DFT results

formula; space group; case; functional; remark; result; experiment
BeCd₃S₄; P4̄3m; Sb dopant on a S site, 1/16 substitution; DD-RSH-CAM; doubtful: the run may have ended in a false, metastable or unconverged electronic or spin state; "calculated widest gap near the Fermi level 1.358 eV; calculated gap between filled and empty levels 0.000 eV"; -
MgSiO₃ post-perovskite; Cmcm; Sn dopant on a Mg site, 1/6 substitution; revPBE0; -; "calculated widest gap near the Fermi level 4.317 eV; calculated gap between filled and empty levels 4.317 eV"; undoped MgSiO3 (enstatite, Pbca): band gap = 8.8 eV (300 K, normal-incidence specular reflectance)
BeZnTe₂; Cm; neutral Te vacancy (site 3 of 4), 32 atoms/cell; DD-RSH-CAM; -; "calculated widest gap near the Fermi level 2.518 eV; calculated gap between filled and empty levels 2.518 eV"; -
AgHg₂TlS₄; I4̄2m; -; LC-ωPBE; doubtful; "calculated widest gap near the Fermi level 4.827 eV; calculated gap between filled and empty levels 4.827 eV"; -
CaCd₂P₂; P3̄m1; S dopant on a P site, doped with 8.33% sulfur; DFT (PBEsol); -; "calculated widest gap near the Fermi level 0.712 eV; calculated gap between filled and empty levels 0.000 eV"; undoped CaCd2P2 (P-3m1): band gap = 1.58 eV (powder, photoluminescence)
AlSb; -; Ta dopant on an Al site, 1/27 substitution; DFT (PBEsol); doubtful; calculated widest gap near the Fermi level 0.396 eV; undoped AlSb (F-43m): band gap = 1.62 eV (300 K)
ZrPt4S5Se5; Cm; Bi substituting for Se (site 2 of 5), 10% Bi; HSE06+D3(BJ); -; "calculated widest gap near the Fermi level 0.224 eV; calculated gap between filled and empty levels 0.000 eV"; -
InAl₅N₃As₃; Cm; P dopant on an As site (site 2 of 3), 1/9 substitution; r2SCAN50; -; "calculated widest gap near the Fermi level 2.705 eV; calculated gap between filled and empty levels 2.705 eV"; -
LiYW₂O₈; P2/c; neutral O vacancy (site 4 of 4), 48 atoms/cell; hybrid DFT (HSE06); -; "calculated widest gap near the Fermi level 3.175 eV; calculated gap between filled and empty levels 1.953 eV"; -
2H delafossite AgAlO₂; -; -; DFT-LDA; -; "calculated widest gap near the Fermi level 1.458 eV; calculated gap between filled and empty levels 1.458 eV"; AgAlO2 (Pna21): band gap = 2.95 eV (powder)
CdZn3Sn2O8; R-3m; neutral Li interstitial, 28-atom cell; MS0; -; "calculated widest gap near the Fermi level 0.492 eV; calculated gap between filled and empty levels 0.000 eV"; -
NaBa₂O₆I; I4/mmm; S dopant on an O site, 1/18 substitution; hybrid DFT (HSE06); -; "calculated widest gap near the Fermi level 3.269 eV; calculated gap between filled and empty levels 3.269 eV"; -
LiInP2O7; P21; -; DD-r2SCANH; -; "calculated widest gap near the Fermi level 8.757 eV; calculated gap between filled and empty levels 8.757 eV"; -
ordered In₀.₄Al₀.₆P₀.₄As₀.₆; Imm2; neutral As-on-P antisite defect (next to 4 Al), 30 atoms/cell; hybrid DFT (HSE06); -; "calculated widest gap near the Fermi level 1.800 eV; calculated gap between filled and empty levels 1.800 eV"; -
α-NiMoO₄; C2/m; Mn dopant on a Ni site (site 1 of 2), 1/4 substitution; hybrid DFT (HSE06); -; "calculated widest gap near the Fermi level 2.351 eV; calculated gap between filled and empty levels 2.351 eV; net spin moment of the cell 11 μB; largest spin moment on one atom 4.001 μB"; undoped NiMoO4 (C2/m): optical gap = 2.81 eV (powder, UV-Vis diffuse reflectance)
rhombohedral BaCN₂; -; -; DD-PBE0; -; "calculated widest gap near the Fermi level 4.536 eV; calculated gap between filled and empty levels 4.536 eV"; -
Hg3Zn3S4Se2; Cm; neutral Se vacancy (next to 4 Hg), 36-atom cell; hybrid DFT (HSE06); -; "calculated widest gap near the Fermi level 2.042 eV; calculated gap between filled and empty levels 2.042 eV"; -
UBi₂O₆; P3̄m1; -; hybrid DFT (HSE06); -; "calculated widest gap near the Fermi level 2.919 eV; calculated gap between filled and empty levels 2.919 eV"; -
Na2LiIrCl6; R3; -; HSEsol; -; "calculated widest gap near the Fermi level 3.818 eV; calculated gap between filled and empty levels 3.818 eV"; -
coesite (SiO₂); C2/c; -; hybrid DFT (HSE06); -; "calculated widest gap near the Fermi level 7.722 eV; calculated gap between filled and empty levels 7.722 eV"; SiO2 (quartz, P3121): band gap = 9.0 eV (approximate)
LiHFeAsO₅; P1̄; N dopant on an O site (site 4 of 5), 1/20 substitution; r2SCAN+rVV10; not the ground state; "calculated widest gap near the Fermi level 0.785 eV; calculated gap between filled and empty levels 0.785 eV"; -
ordered Ga₀.₄Al₀.₆N; R3m; Ge dopant on an Al site (site 1 of 3), 1/21 substitution; hybrid DFT (HSE06); -; "calculated widest gap near the Fermi level 3.999 eV; calculated gap between filled and empty levels 0.000 eV"; Ga0.4Al0.6N (alloy, wurtzite, P63mc): band gap = 4.72 eV (film, 295 K, optical transmission)
SrScPO; Pmc21; -; DD-RSH-CAM; -; "calculated widest gap near the Fermi level 2.709 eV; calculated gap between filled and empty levels 2.709 eV"; -
ordered In₀.₃₇₅Ga₀.₆₂₅Se₀.₆₂₅S₀.₃₇₅; P3m1; -; B1WC; -; "calculated widest gap near the Fermi level 1.589 eV; calculated gap between filled and empty levels 1.589 eV"; -